{"compound": "ordered GaP0.25As0.25Sb0.5", "space_group": "Pmm2", "system": "uniaxial strain ∥ [010]: -0.75%", "method": "vdW-DF3-opt2", "remark": "without LO-TO splitting", "ω_max(Γ) [cm-1]": 315}
{"compound": "ordered Mg0.75Cd0.25S0.25Te0.75", "space_group": "R3m", "system": "same cell size and shape as Mg3ZnSTe3", "method": "r²SCAN", "remark": "without LO-TO splitting", "ω_max(Γ) [cm-1]": 330}
{"compound": "MnP-type WP", "space_group": "Pnma", "system": "+4.5% biaxial strain in the (001) plane, other dimensions held", "method": "GGA-PBEsol", "remark": "without LO-TO splitting", "ω_max(Γ) [cm-1]": 378}
{"compound": "KAuC2 (potassium gold carbide)", "space_group": "P4_2/mmc", "system": "+1.2% equibiaxial strain in (001)", "method": "r²SCAN", "remark": "without LO-TO splitting", "ω_max(Γ) [cm-1]": 2004, "measured": "unstrained KAuC2 (P4/mmm): highest zone-centre phonon = 1997 cm⁻¹ (powder, Raman)"}
{"compound": "ordered CsBaAs0.5Sb0.5", "space_group": "P4mm", "system": "under 0.5 GPa", "method": "r²SCAN", "remark": "without LO-TO splitting", "ω_max(Γ) [cm-1]": 121}
{"compound": "SbNO", "space_group": "Cc", "system": "+1% equibiaxial strain in (001)", "method": "r²SCAN", "remark": "without LO-TO splitting", "ω_max(Γ) [cm-1]": 887}
{"compound": "MoMn4", "space_group": "I4/m", "method": "r²SCAN", "remark": "doubtful; without LO-TO splitting", "ω_max(Γ) [cm-1]": 236}
{"compound": "ordered GaSe0.5S0.5", "space_group": "P3m1", "system": "uniaxial strain ∥ [1-100]: +1%", "method": "HSE06+D3(BJ)", "remark": "without LO-TO splitting", "ω_max(Γ) [cm-1]": 351, "measured": "unstrained GaSe0.5S0.5 (alloy, layered hexagonal, P63/mmc): highest zone-centre phonon = 340 cm⁻¹ (Raman spectroscopy)"}
{"compound": "ordered PbGe0.5Sn0.5", "space_group": "P-4m2", "method": "LDA", "remark": "without LO-TO splitting", "ω_max(Γ) [cm-1]": 177}
{"compound": "OF2", "space_group": "I41/amd", "system": "at 2 GPa", "method": "PET-OMat-S+D3(BJ) (machine-learned potential)", "remark": "without LO-TO splitting", "ω_max(Γ) [cm-1]": 950}
{"compound": "Mg3Ni2Cu intermetallic", "space_group": "Cmmm", "method": "r²SCAN", "remark": "without LO-TO splitting", "ω_max(Γ) [cm-1]": 309}
{"compound": "ordered In0.5Ga0.5P0.5As0.5", "space_group": "Pmm2", "method": "r²SCAN", "remark": "without LO-TO splitting", "ω_max(Γ) [cm-1]": 324}
{"compound": "BaOsRuO6 (barium osmium ruthenium oxide)", "space_group": "P312", "method": "GGA-PBEsol", "remark": "doubtful: the cells may be in different spin or electronic states, so their differences needn't come from the stated change; without LO-TO splitting", "ω_max(Γ) [cm-1]": 643}
{"compound": "Hg3SSe2", "space_group": "P3m1", "system": "same cell size and shape as Cd3SSe2", "method": "r²SCAN", "remark": "without LO-TO splitting", "ω_max(Γ) [cm-1]": 273}
{"compound": "ZrScRh10 intermetallic", "space_group": "C2/m", "system": "uniaxial strain ∥ [100]: -1.5%", "method": "PET-OMAD-S (machine-learned potential)", "remark": "without LO-TO splitting", "ω_max(Γ) [cm-1]": 261}
{"compound": "1T-TiS2", "space_group": "P-3m1", "system": "strained +2.25% in shear between [11-20] and [1-100]", "method": "GFN1-xTB (tight binding)", "remark": "without LO-TO splitting", "ω_max(Γ) [cm-1]": 312}
{"compound": "Ni2In2Sb (nickel indium antimonide)", "space_group": "P-3m1", "system": "same cell size and shape as Au2In2Sb", "method": "MACE-MPA-0 (machine-learned potential)", "remark": "without LO-TO splitting", "ω_max(Γ) [cm-1]": 171}
{"compound": "NaLiTe (sodium lithium telluride)", "space_group": "F-43m", "method": "SevenNet-0 (machine-learned potential)", "remark": "without LO-TO splitting", "ω_max(Γ) [cm-1]": 199}
{"compound": "MoSiGe", "space_group": "P3_212", "method": "HSE06", "remark": "without LO-TO splitting", "ω_max(Γ) [cm-1]": 369}
{"compound": "Rb2Cu2HfS4 (rubidium copper hafnium sulfide)", "space_group": "C222", "method": "HSEsol", "remark": "without LO-TO splitting", "ω_max(Γ) [cm-1]": 396}
{"compound": "TaWV2S8", "space_group": "Pmm2", "system": "+2.4% biaxial strain in the (010) plane, other dimensions held", "method": "rVV10", "remark": "without LO-TO splitting", "ω_max(Γ) [cm-1]": 381}
{"compound": "rhombohedral LaCuO3", "system": "-1.5% equibiaxial strain in (10-10)", "method": "r²SCAN", "remark": "without LO-TO splitting", "ω_max(Γ) [cm-1]": 615}
{"compound": "SiO2", "space_group": "P-3m1", "method": "optB88-vdW", "remark": "without LO-TO splitting", "ω_max(Γ) [cm-1]": 828, "measured": "SiO2 (P42/mnm): highest zone-centre phonon = 966.2 cm⁻¹ (Raman)"}
{"compound": "NaAgAl2S4", "space_group": "I-4", "system": "+2% biaxial strain in the (001) plane", "method": "GGA-PBEsol", "remark": "without LO-TO splitting", "ω_max(Γ) [cm-1]": 441}